As<sub>2</sub>Fe<sub>2</sub>O<sub>9</sub>Rb<sub>2</sub> (Pnma) / HSE06 / calculated band gap: 2.97 eV
Y2AgAu3Al4 (P-4m2) / r²SCAN / calculated band gap: 0.00 eV
C10H5FN2 (P-1) / HSE06 / calculated band gap: 3.08 eV
C11H18N2O3S2 (P-1) / HSE06 / calculated band gap: 4.12 eV
barium metaniobate (Pmma) / GW (G0W0 from r2SCAN) / calculated band gap: 3.42 eV; vs lab value: BaNb2O6 (C2221): band gap = 3.77 eV (powder, diffuse reflectance)
C<sub>10</sub>H<sub>10</sub>N<sub>4</sub>O (Cc) / HSE06 / calculated band gap: 3.29 eV
diindium pentatelluride (I4/m) / HSE06 / calculated band gap: 1.52 eV
EuGeHgSe<sub>4</sub> (Ama2) / r2SCAN+rVV10 / calculated band gap: 0.18 eV; vs lab value: band gap = 1.97 eV (orthorhombic)
BaGa<sub>3</sub>O<sub>7</sub>Y (Cmm2) / HSE06 / calculated band gap: 5.04 eV
Rb3La2CeS6 (C2/m) / r2SCAN+rVV10 / calculated band gap: 0.89 eV
Ca<sub>2</sub>O<sub>5</sub>Se<sub>2</sub>Ti<sub>2</sub> (C2/m) / HSE06 / calculated band gap: 0.96 eV
Al<sub>23</sub>La<sub>4</sub>Ni<sub>6</sub> (C2/m) / r²SCAN / calculated band gap: 0.00 eV